Calculated properties

- Cd3Mg3SSe5 (space group P3m1): DFT-PBEsol volume 27 Å³/atom
- TiSiO4 (titanium orthosilicate) (space group I41md), +1.5% biaxial strain in the (100) plane: DFT-PBE volume 10 Å³/atom
- zinc gallium aluminum oxide (Zn3GaAlO6) (space group R3m), -1.5% uniaxial strain along [0001]: SevenNet-0 (machine-learned potential) volume 11 Å³/atom
- perovskite-type GdRh3B: DFT-PBEsol volume 14 Å³/atom; vs expt.: volume = 14.64 Å³/atom (diffraction)
- LaZnSbS (space group P4/nmm), -3% biaxial strain in the (100) plane: DFT-r2SCAN volume 25 Å³/atom
- TiZr2O6 (space group Immm), at 6 GPa: MACE-MPA-0 (machine-learned potential) volume 11 Å³/atom
- Sn2Se3S (space group Cm): PBE+D3(BJ) volume 25 Å³/atom
- zirconium platinum selenide (Zr2Pt3Se10) (space group P-3m1): PBE+D3(BJ) volume 22 Å³/atom
- B19 TiPd (space group Pmma), +1.5% uniaxial strain along [010]: DFT-PBE volume 16 Å³/atom; vs expt.: unstrained TiPd (Pm-3m): volume = 16.08 Å³/atom (diffraction)
- TiBi2AlO6 (space group R-3), +2.4% biaxial strain in the (0001) plane: PET-OMat-S (machine-learned potential) volume 12 Å³/atom
- Fe7Co intermetallic (space group Immm), -0.5% biaxial strain in the (001) plane: MEAM (force field) volume 12 Å³/atom
- K4ZnP2 (space group R-3m), +0.5% biaxial strain in the (0001) plane: CHGNet 0.3.0 (machine-learned potential) volume 34 Å³/atom; vs expt.: unstrained K4ZnP2 (R-3m): volume = 34.53 Å³/atom (diffraction)
- scandium gallium oxide (ScGaO3) (space group C2/m): PET-OMat-S (machine-learned potential) volume 12 Å³/atom
- lithium lead silicide (LiPbSi) (space group P63/mmc): DFT-PBEsol volume 21 Å³/atom
- CrSBr (chromium thiobromide) (space group Pmmn), +0.8% uniaxial strain along [001]: DFT (LDA) volume 21 Å³/atom
- AlW6 intermetallic (space group Fmmm): DFT-PBEsol volume 16 Å³/atom
- titanium platinum palladium silicide (Ti2PtPdSi2) (space group Pmn21), +1.2% uniaxial strain along [001]: PET-OMat-S (machine-learned potential) volume 15 Å³/atom
- zirconium titanium silicide (ZrTi3Si4) (space group Pm), -1% biaxial strain in the (001) plane: PET-OMat-S (machine-learned potential) volume 16 Å³/atom
- copper thallium oxide (CuTlO2) (space group P4/mmm), at 12 GPa: PET-MAD-S 1.6 (machine-learned potential) volume 12 Å³/atom
- BeCdSi2P4 (space group I-4), at 16 GPa: DFT-r2SCAN volume 17 Å³/atom
- magnesium mercury oxide (MgHg7O8) (space group P3m1): SevenNet-0 (machine-learned potential) volume 18 Å³/atom
- W3MoS8 (space group P-6m2): r2SCAN+rVV10 volume 18 Å³/atom
- zinc-blende indium monoantimonide: DFT-r2SCAN volume 35 Å³/atom; vs expt.: volume = 33.85 Å³/atom (diffraction)
- W5Mo2 intermetallic (space group Fmmm): DFT-PBE volume 16 Å³/atom